According to PBEsol, MgAl2S4 in Pnma (+2.25% (010) biaxial strain) has a V/N of 19.5 Å3/atom. When unstrained MgAl2S4 (Pnma) is measured, the volume is 19.10 Å³/atom (diffraction).
According to PW91, ScCu2InO4 in P312 (remark: doubtful: it includes the strain energy of another functional's geometry) has a ΔHf of -1.76 eV/atom.
According to r2SCAN, Pt4CoAl3 in P3m1 has a net spin moment of 0.21 μ_B/atom.
At the PBEsol level, Mn3Co6Ga2Ge in P-3m1 shows a net spin moment of 1.09 μ_B/atom.
At the PBEsol level, HfZrNb2N4 in P2/m (-0.8% (001) biaxial strain) shows a d_max from Hf to its first coordination shell of 2.203 Å and an out-of-plane strain ε⊥ for the (001) orientation of 0.809 %.
At the PBE level, Pd3NiGe2Si2 in Pm (+0.75% uniaxial strain along [100]) shows a d_max from Ni to its first coordination shell of 2.494 Å and a mean transverse strain ε_trans of -0.261 %.
According to PBE, SnPb2S3 in I4/mmm (+0.75% [001] uniaxial strain) has an energy relative to the unstrained structure of 0.542 meV/atom and a uniaxial stress (tension positive) of 0.866 GPa.
At the HSE06 level, SnWO5 in Pmc2_1 (+3% (100) biaxial strain) shows a computed smallest valence-to-conduction band gap at the same k-point of 4.225 eV.
According to PET-OMat-S (machine-learned potential), LiCd3 in Pm-3m has a Voigt–Reuss–Hill shear modulus of 6.80 GPa, a Hill-averaged Young's modulus of 19.18 GPa, an elastic stiffness coefficient c11 of 36.70 GPa, an elastic stiffness coefficient c12 of 35.02 GPa, an elastic stiffness coefficient c44 of 18.83 GPa and a νH of 0.410.
According to r2SCAN, Zn2HfSnO6 in R3 has a hole effective mass (harmonic mean over directions) of 4.648 m₀.
At the WC level, Pb4GeSn3 in P2 (remark: doubtful: it includes the strain energy of another functional's geometry) shows a ΔHf of 0.21 eV/atom.
At the HSE06 level, MnS2 in Pa-3 (opposite spins on successive (001) layers) shows a net spin moment of 0.00 μ_B/atom.
At the r2SCAN level, a sheet of PtPdSe2S2 (remark: doubtful) shows a valence band maximum below the vacuum level of 5.91 eV.
At the PBEsol level, Pd2PtCo3O6 in C2/m (-0.75% (010) biaxial strain) shows a cell length a of 11.80 Å, a cell parameter along the b axis of 2.828 Å, a c-axis length of 8.711 Å, a theoretical density of 9.417 g/cm³, an average nearest-neighbour interatomic distance of 1.900 Å and a minimum first-shell coordination distance d_min of Co of 1.873 Å.
According to PBE, KInCu2O4 in Amm2 has a N(E) within ~0.2 eV of EF of 0.335 states/eV per atom.
At the MACE-MPA-0 (machine-learned potential) level, TiNbO4 in I-4m2 shows a V/N of 12.5 Å3/atom.
According to AM05, InAlO3 in R3m has an elastic stiffness coefficient c33 of 319.9 GPa, an elastic stiffness coefficient c44 of 102.7 GPa, a νH of 0.298, a vL (polycrystal) of 7.269 km s⁻¹, a transverse sound velocity vt of the polycrystalline aggregate of 3.896 km s⁻¹ and a Debye temperature ΘD from the average sound velocity of 580.6 K.
According to PBE, In3Ga3B2N8 in P3m1 (remark: doubtful: the gap is so narrow that the bands may be crossed or inverted) has a computed electronic band gap of 0.05 eV.
According to PBEsol, GeS in R3m (uniaxial ε_[0001] = +2%, ε⊥ = 0) has an energy relative to the unstrained structure of 1.111 meV/atom and a uniaxial stress (tension positive) of 1.101 GPa.
According to Stillinger-Weber (force field), wurtzite ZnS (+1.2% (0001) biaxial strain) has an energy relative to the unstrained structure of 1.671 meV/atom and a mean in-plane stress (negative in compression) of 1.106 GPa.
At the LDA level, Ni3S4 in Fd-3m shows a N(E) within ~0.4 eV of EF of 0.558 states/eV per atom.
At the PBEsol level, ZrSe2 in Pca2_1 shows a computed smallest valence-to-conduction band gap at the same k-point of 0.721 eV. Measurements on ZrSe2 (P-3m1) find a smallest direct gap of 1.61 eV.
According to MEAM (force field), Fe3Co2Mn in P-3m1 (under biaxial strain of +1.5% in the (0001) plane, other dimensions fixed) has an energy relative to the unstrained structure of 7.392 meV/atom and a mean in-plane stress (negative in compression) of 6.495 GPa.
According to EAM (force field), WMo3 in P2/m has a Voigt–Reuss–Hill shear modulus of 132.6 GPa, a Hill-averaged Young's modulus of 344.9 GPa, a νH of 0.301, a vL (polycrystal) of 6.118 km s⁻¹, a transverse sound velocity vt of the polycrystalline aggregate of 3.265 km s⁻¹ and a Debye temperature ΘD from the average sound velocity of 433.2 K.
At the PBEsol level, Y4As2Se3 in P-6m2 shows a V/N of 26.6 Å3/atom.
At the PBE level, CuNa2SbI6 in P4/m (remark: doubtful) shows an elastic stiffness coefficient c44 of 6.79 GPa, a νH of 0.360, a vL (polycrystal) of 2.605 km s⁻¹, a transverse sound velocity vt of the polycrystalline aggregate of 1.218 km s⁻¹ and a Debye temperature ΘD from the average sound velocity of 121.7 K.
According to PBEsol, Si2CGe in P3m1 has a N(E) within ~0.2 eV of EF of 0.256 states/eV per atom and a mean carrier speed at the Fermi energy of 5.516 10⁵ m/s.
At the PBE level, Li4Cl3Br in Cmmm (uniaxial ε_[100] = -3%, ε⊥ = 0) shows a minimum optical phonon frequency ω_min at the Γ point (imaginary modes negative) of 92.55 cm^-1.
At the PW91 level, Ru4SiGe in P-6m2 (remark: doubtful: it includes the strain energy of another functional's geometry) shows a ΔHf of 0.00 eV/atom.
At the MACE-MPA-0 (machine-learned potential) level, AuAg4 in Ccce shows a ΔHf of 0.16 eV/atom.
At the LDA level, VSnS2Se2 in P3m1 (-1.6% (0001) biaxial strain) shows a net spin moment of 0.16 μ_B/atom.
At the PBEsol level, NaNbSe2 in P63/mmc shows a V/N of 20.3 Å3/atom. Measurements on NaNbSe2 (P63/mmc) find a volume of 20.10 Å³/atom (diffraction).